DFT results

r²SCAN predicts that Fe5Al4 (I4/mmm) has an atomic volume of 13 Å^3/atom. r²SCAN+U predicts that Li2Ni31O32 (P-3m1) has an atomic volume of 9 Å^3/atom. GGA-PBEsol predicts that Pd4In3Sn (R3) has an atomic volume of 18 Å^3/atom. r²SCAN+U gives Bi23Cu8CmO48 (C2) an atomic volume of 15 Å^3/atom. revTPSS predicts that Mg3Hf4ZrN8 (P-4m2) has an atomic volume of 11 Å^3/atom. r²SCAN gives Ba23Pt11Au2O36 (Pm) an atomic volume of 18 Å^3/atom. r²SCAN+rVV10 gives KLi2SbTe4 (I-42m) an atomic volume of 34 Å^3/atom. r²SCAN+rVV10 gives Ag3SbTe4 (C2/m) an atomic volume of 26 Å^3/atom. r²SCAN predicts that dimanganese arsenide (F-43m) has an atomic volume of 16 Å^3/atom. When Mn2As (P4/nmm) is measured, the volume is 14.86 Å³/atom (diffraction). r²SCAN gives rubidium indium selenide (C2/c) an atomic volume of 34 Å^3/atom. Experimentally, it has a volume of 32.77 Å³/atom (diffraction). HSE gives Cu2NiSiTe4 (I-42m) an atomic volume of 26 Å^3/atom. r²SCAN predicts that Cs2NdTbTe4 (Pmma) has an atomic volume of 41 Å^3/atom. r²SCAN+U gives barium ruthenium trioxide (Pna21) an atomic volume of 15 Å^3/atom. Experimentally, BaRuO3 (R-3m) has a volume of 13.78 Å³/atom (diffraction). r²SCAN gives Sc7Ga(AsO4)8 (C2/m) an atomic volume of 13 Å^3/atom. r²SCAN+U gives brownmillerite-type Ca2Co2O5 (Pnma) an atomic volume of 12 Å^3/atom. Experimentally, Ca2Co2O5 (Pbcm) has a volume of 12.01 Å³/atom (300 K, diffraction). HSE predicts that B1 magnesium telluride has an atomic volume of 26 Å^3/atom. When MgTe (P63mc) is measured, the volume is 33.00 Å³/atom (diffraction). r²SCAN gives Lu7AgGe4O20 (P1) an atomic volume of 13 Å^3/atom. r²SCAN gives Sc2TaNbSi4O16 (P-4m2) an atomic volume of 10 Å^3/atom. r²SCAN+rVV10 predicts that MoTeO6 (P21) has an atomic volume of 12 Å^3/atom. r²SCAN gives La2AcNi6B6C3 (I4/mmm) an atomic volume of 12 Å^3/atom. r²SCAN gives MgNi2H3 (I4/mmm) an atomic volume of 8 Å^3/atom. r²SCAN+rVV10 gives IrWTe4 (Pmn21) an atomic volume of 26 Å^3/atom. r²SCAN gives Cs3Ti12N16 (R-3m) an atomic volume of 13 Å^3/atom. r²SCAN gives Mg3BiN (Pm-3m) an atomic volume of 17 Å^3/atom. r²SCAN+rVV10 predicts that Cs4Ni2Te5S (C2) has an atomic volume of 38 Å^3/atom. r²SCAN+rVV10 gives CsAgHfTe2S (P21/m) an atomic volume of 30 Å^3/atom. HSE gives pseudowollastonite-type barium metagermanate (C2/c) an atomic volume of 18 Å^3/atom. r²SCAN predicts that Ca5GdF12 (R32) has an atomic volume of 13 Å^3/atom. r²SCAN+rVV10 predicts that BaGe6 (R-3m) has an atomic volume of 25 Å^3/atom. When BaGe6 (Cmcm) is measured, the volume is 22.73 Å³/atom (293 K, diffraction). HSE gives LiAgZnGaAlS5 (P21) an atomic volume of 21 Å^3/atom. r²SCAN gives PdAlO2 (R-3m) an atomic volume of 10 Å^3/atom. r²SCAN0 gives dipotassium trimolybdate (C2/c) an atomic volume of 16 Å^3/atom. Measurements on it find a volume of 16.02 Å³/atom (diffraction).